CsLiF2 (space group I4/mcm)
functional: DFT (r2SCAN)
bulk modulus: 19 GPa

calcium titanium oxide CaTi2O4 (space group I4_1/a, No. 88)
functional: r²SCANh
volume: 12.5 Å³ per atom
measured: CaTi2O4 (Cmcm): volume 10.87 Å³/atom (diffraction)

strontium nickel oxide Sr8Ni4O15 (space group C2/m, No. 12)
functional: DFT (r2SCAN)
density: 5.51 g/cm³
energy above competing phases: 24 meV/atom
cohesive energy: 5.06 eV/atom
states at Fermi level: 0.13 per eV per atom

barium cobalt indium oxide BaCoInO4 (space group P2_1, No. 4)
functional: r²SCAN+U
calculated least direct gap: 1.65 eV

barium silver phosphide BaAg3P (space group I4/mmm, No. 139)
functional: DFT (r2SCAN)
density: 7.29 g/cm³
energy above competing phases: 172 meV/atom
cohesive energy: 3.17 eV/atom
states at Fermi level: 0.46 per eV per atom

BiCoGeO5 (space group Pbam, No. 55)
functional: r²SCAN+U+rVV10
largest atomic moment: 1.87 μB
magnetisation: 0.00 T
lead of parallel spins over the best other order: -5 meV per magnetic atom

LiCuZnIn2Te5 (space group P1), reaction: uptake_O2
functional: the RPA on a reaction (on r²SCAN's orbitals)
energy given off on taking up O2 by the RPA: 5.04 eV per molecule

La2FeNiSi2 (space group Pccm), double counting: fixed, kelvin: 600
functional: PBEsol+DMFT at 600 K with a fixed double counting, paramagnetic
paramagnet's gap by DMFT: 0.0 eV
mass enhancement by DMFT: 1.60
electronic heat capacity coefficient γ by DMFT, per formula unit: 16.5 mJ/(mol K²)
paramagnet's largest lasting local moment along one axis by DMFT: 0.80 μB
largest instantaneous local moment along one axis by DMFT: 1.90 μB